Q: What does PBE give for Ba2SnO4 in I4/mmm?
A: The lattice constant a is 4.224 Å, the lattice constant c is 13.44 Å, the density is 6.335 g/cm³ and the mean distance to the nearest neighbour is 2.263 Å.
When it is measured, a = 4.14, c = 13.295 Å (K2MgF4 type). When Ba2SnO4 (I4/mmm) is measured, the density is 6.4 g/cm³ (nanostructure, experimental, nanocrystalline powder, hydrostatic in toluene).

Q: What does r2SCAN give for trigonal In$_2$GaP$_2$Bi in P3m1, trigonal (-0.5% equibiaxial strain in (0001))?
A: The density of states within about 0.2 eV of the Fermi level is 0.023 states/eV per atom.

Task: estimate the PET-MAD-S 1.6+D3(BJ) (machine-learned potential) result for tetragonal Au$_2$GaAlS$_4$ in I-4, tetragonal (at 1.5 GPa).
Answer: volume 20 Å³ per atom

Task: estimate the WC result for L12 PdNi$_3$.
Answer: net moment 0.6 μB per atom
Measurements on Ni0.75Pd0.25 (alloy, Fm-3m) find a saturation moment per atom of 0.59 μB.

Task: estimate the PBEsol result for monoclinic H$_2$CdGeO$_4$ in Pm, monoclinic.
Answer: shortest distance from H to its first shell of neighbours 1.059 Å and longest distance from H to its first shell of neighbours 1.105 Å

Task: estimate the PBE result for GeSi2N4 in Pm (remark: doubtful: it includes the strain energy of another functional's geometry).
Answer: energy of formation -0.8 eV per atom

Task: estimate the PBE result for tetragonal Re$_2$AgAl in P4/mmm, tetragonal.
Answer: calculated band gap 0.0 eV

Task: estimate the WC result for rhombohedral CdZnS$_2$ in R3m, rhombohedral.
Answer: volume 22 Å³ per atom

Q: What does TPSS give for zinc blende gallium arsenide?
A: The calculated band gap is 0.4 eV.
In experiments on it, the band gap is 1.43 eV (bulk).

Q: What does PBE give for rhombohedral K$_4$ZnAs$_2$ in R-3m, rhombohedral?
A: The volume is 38 Å³ per atom.
Experiment gives it a volume of 36.67 Å³/atom (293 K, diffraction).

Task: estimate the PBEsol result for tetragonal PbSrTi$_2$O$_6$ in P4mm, tetragonal (under uniaxial strain of -3% in the [110] direction) (remark: doubtful).
Answer: hole mass (harmonic mean over directions) 1.450 m_e

Q: What does PBE give for tetragonal LaLuAl$_2$O$_6$ in I-42m, tetragonal?
A: The mean electron mass is 0.75 electron masses.

Task: estimate the PBEsol result for trigonal Hg$_4$SSe$_2$Te in P3m1, trigonal.
Answer: energy of formation -0.2 eV per atom

Q: What does LDA give for monoclinic Ni$_3$Au$_4$ in Cm, monoclinic (NM calculation) (remark: doubtful: it includes the strain energy of another functional's geometry)?
A: The energy relative to the ferromagnetic start is 4.22 meV per Ni atom.

Task: estimate the r2SCAN+SOC result for a sheet of InGaS2 (on the lattice of InGaSe2).
Answer: calculated band gap 1.5 eV

Task: estimate the vdW-DF2 result for monoclinic AuAg$_3$Sn$_4$ in P2/m, monoclinic.
Answer: energy of formation 0.1 eV per atom

Q: What does PBEsol give for orthorhombic BaCoSO in Cmcm, orthorhombic (NM calculation)?
A: The lattice constant a is 3.831 Å, the lattice constant b is 12.29 Å, the lattice constant c is 6.019 Å, the density is 5.727 g/cm³ and the mean distance to the nearest neighbour is 2.189 Å.
Experimentally, BaCoSO (Cmcm) has a = 3.988, b = 12.755, c = 6.107 Å (X-ray powder diffraction, on the paper's own axes).

Task: estimate the HSE03 result for rhombohedral InAlP$_2$ in R3m, rhombohedral (+1% equibiaxial strain in (0001)).
Answer: calculated smallest direct gap 1.805 eV
Experiment gives Al0.5In0.5P (alloy, F-43m) a smallest direct gap of 2.61 eV (film, 6e+17 carriers per cm³, p-type cladding layer in laser structure, photoreflectance).

Task: estimate the PET-OMat-S (machine-learned potential) result for tetragonal Hf2SrBaO6 in No. 123 (uniaxial [110] strain of -2.4%).
Answer: energy relative to the unstrained cell 4.046 meV/atom and uniaxial stress, positive in tension -5.278 GPa

Q: What does SevenNet-l3i5+D3(BJ) (machine-learned potential) give for cubic strontium selenide (SrSe) in Fm-3m, cubic (in the SrTe lattice)?
A: The bulk modulus is 16 GPa.
As measured, unstrained SrSe (NaCl type, Fm-3m) has a bulk modulus of 43 GPa (mean cation polyhedral modulus, equals crystal's by symmetry).

Task: estimate the PBEsol result for trigonal CdMgS$_2$ in P3m1, trigonal.
Answer: density 3.523 g/cm³, mean distance to the nearest neighbour 2.474 Å, lattice constant a 4.079 Å, lattice constant c 13.14 Å and mean distance from the Mg site to its 4 nearest neighbours 2.459 Å

Task: estimate the rSCAN result for monoclinic Pb$_3$ZrTi$_2$O$_9$ in Pm, monoclinic (remark: doubtful).
Answer: hole mass (harmonic mean over directions) 0.558 m_e

Task: estimate the PBEsol result for a two-dimensional crystal of NbWSe$_4$.
Answer: lattice constant a 3.355 Å, lattice constant b 5.806 Å, mean distance to the nearest neighbour 2.538 Å, height between the outermost atoms 3.404 Å, shortest distance from W to its first shell of neighbours 2.524 Å and longest distance from W to its first shell of neighbours 2.545 Å

Task: estimate the PBE result for orthorhombic BaSnZr$_2$O$_6$ in Pmm2, orthorhombic (-2.4% equibiaxial strain in (010)) (remark: doubtful).
Answer: hole mass (harmonic mean over directions) 1.770 m_e

Task: estimate the PBEsol result for a two-dimensional crystal of HfZrSn$_2$S$_8$.
Answer: hole mass (harmonic mean over directions) 0.343 m_e

Q: What does CHGNet 0.3.0 (machine-learned potential) give for rhombohedral CuBiTe$_2$ in R3m, rhombohedral (at 4 GPa)?
A: The volume is 28 Å³ per atom.

Task: estimate the PBEsol result for α-silicon nitride in P31c, trigonal (under uniaxial strain of -0.5% in the [11-20] direction).
Answer: calculated band gap 4.6 eV
Measurements on unstrained Si3N4 (P31c) find an optical gap of 5.6 eV (powder, diffuse reflectance edge).

Q: What does LDA give for trigonal TiSnSe$_4$ in P3m1, trigonal (under uniaxial strain of +1.5% in the [0001] direction)?
A: The energy relative to the unstrained cell is 0.147 meV/atom and the uniaxial stress, positive in tension is 0.393 GPa.

Q: What does r2SCAN give for tetragonal hafnium oxide (remark: doubtful: it includes the strain energy of another functional's geometry)?
A: The energy relative to the P21/c structure is 48.91 meV/atom.

Q: What does MACE-MPA-0 (machine-learned potential) give for tetragonal PtCuAl$_4$ in I422, tetragonal?
A: The volume is 16 Å³ per atom.

Q: What does PBEsol give for ZrPdSi2 in Pmn21?
A: The lattice constant a is 4.000 Å, the lattice constant b is 5.842 Å, the lattice constant c is 5.272 Å, the density is 6.841 g/cm³, the mean distance to the nearest neighbour is 2.561 Å and the shortest distance from Si to its first shell of neighbours is 2.494 Å.

Task: estimate the TASK result for monoclinic potassium hexachlorostannate (K$_2$SnCl$_6$) in P2$_1$/c, monoclinic.
Answer: calculated band gap 4.1 eV